Computed values

Co substituting for Tl (Co_Tl) in La2 Na1 Te4 Tl1 (P2/m, #10) (1 of 4 replaced) was studied in r²SCAN, where its lattice constant a equals 8.091 Å, its lattice constant b equals 4.681 Å, its lattice constant c equals 8.218 Å, its mean distance from the doped site to its 6 nearest neighbours equals 2.848 Å and its change in volume per atom equals -0.631 %.

A neutral B vacancy (V_B) (next to 1 As and 3 P) in As1 B3 P2 (P3m1, #156) (24-atom host supercell, chemical potentials taken from the elemental phases) was studied in LAK (remark: doubtful: it includes the strain energy of another functional's geometry), where its formation energy equals 4.0 eV.

Within r2SCAN+SOC, S substituting for Te (S_Te) (site 1 of 2) in B1 Se3 Te4 Y8 (R-3m, #166) (1 of 8 replaced) (remark: doubtful: it includes the strain energy of another functional's geometry) is found to have a substitution energy of -0.1 eV.

Within HSE, Sn substituting for Ga (Sn_Ga) (site 2 of 6) in Ga6 P5 Sb1 (P3m1, #156) (1 of 24 replaced) is found to have a computed gap between filled and empty levels of 0.000 eV.

B2 Ni5 Zr1 (Immm, #71) was studied in HSE, where its density of states within about 0.2 eV of the Fermi level equals 0.273 states/eV per atom.

The (110) facet of Pt1 Rh1 (I4_1/amd, #141) (9.5 Å slab) was studied in WC, where its density of states within about 0.2 eV of the Fermi level equals 1.747 states/eV per atom.

Within r2SCAN+SOC, a neutral C interstitial in Pt6ZnSb (P4/mmm) (32-atom cell, from the pure elements) (remark: doubtful: it includes the strain energy of another functional's geometry) is found to have a formation energy of 2.6 eV.

The (11-20) facet of Cu1 Ge1 P1 Se1 (R3m, #160) (17.3 Å slab) was studied in r2SCAN+SOC (remark: doubtful: it includes the strain energy of another functional's geometry), where its surface energy equals 0.6 J/m².

Al1 Ir1 Sc2 (P4/mmm, #123) was studied in GGA-PBEsol, where its density of states within about 0.4 eV of the Fermi level equals 0.484 states/eV per atom.

Within HSE, C3 Ti2 Zr2 (C2/m, #12) is found to have a computed band gap of 0.0 eV.

A neutral Ti vacancy (site 1 of 2) in Ti3FePd12 (P-6m2) (48-atom cell) was studied in r²SCAN, where its density of states within about 0.4 eV of the Fermi level equals 0.679 states/eV per atom, its spin polarisation near the Fermi level equals -1.51 % and its largest spin moment on one atom equals 3.542 μB.

H2MnPCO6 (C2/m, #12) was studied in HSE, where its computed widest gap near the Fermi level equals 4.372 eV, its computed gap between filled and empty levels equals 4.372 eV and its largest spin moment on one atom equals 4.471 μB.

Ti3C2Si MAX phase was studied in GGA-PBEsol, where its density of states within about 0.4 eV of the Fermi level equals 0.305 states/eV per atom.

Within BLYP, Au3 La3 Ni3 Sb1 Sn5 (P2, #3) (far configuration) (remark: doubtful: it includes the strain energy of another functional's geometry) is found to have an interaction energy of the pair (negative for attraction) of -0.002 eV.

Within r²SCAN, Mn3 Ti2 W1 (P4/mmm, #123) is found to have a spin polarisation near the Fermi level of -44.59 % and a largest spin moment on one atom of 1.496 μB.

Be1 Mg1 O4 Zn2 (I-42m, #121) was studied in GGA-PBEsol (remark: without LO-TO splitting), where its highest zone-center phonon equals 658 cm⁻¹.

Cd2 Hg1 S3 Se3 Zn3 (Cm, #8) was studied in GGA-PBEsol, where its hole mass (harmonic mean over directions) equals 0.196 m_e, its median energy of the optical transitions equals 5.037 eV and its energy of mixing from Cd2Hg4S3Se3 and Cd2Zn4S3Se3 in the Cm structure equals 3.845 meV/atom.

Within r2SCAN+D3(BJ), a neutral Al vacancy (V_Al) (site 3 of 3) in Ag1 Al6 (R-3m, #166) (silver-rich, 28 atoms/cell) (remark: doubtful) is found to have a formation energy of 1.1 eV.

Within HSE, N6 Nb1 Ti2 Zr3 (P3m1, #156) is found to have a bulk modulus of 291 GPa.

Zr substituting for Hf (site 3 of 3) in Hf3Ti3C2N4 (P3m1) (1 in 12) was studied in HSE, where its substitution energy equals 0.1 eV.

Ba2Au3Ge (Pmm2) was studied in PET-OMAD-S (machine-learned potential), where its bulk modulus equals 50 GPa.

Pt substituting for Ag (Pt_Ag) in Ag1 Au1 In4 (P4/mmm, #123) (1 of 4 replaced) was studied in SevenNet-0 (machine-learned potential), where its substitution energy equals -1.3 eV.

Au substituting for Co (Au_Co) in Co2 Np1 (Fd-3m, #227) (1 of 16 replaced) was studied in GGA-PBEsol, where its change in volume per atom equals 3.910 %.

Experiment gives FeAl (Pm-3m) a volume of 12.32 Å³/atom (diffraction). FeAl (Imma) was studied in PET-OMat-S (machine-learned potential), where its volume equals 12 Å³ per atom.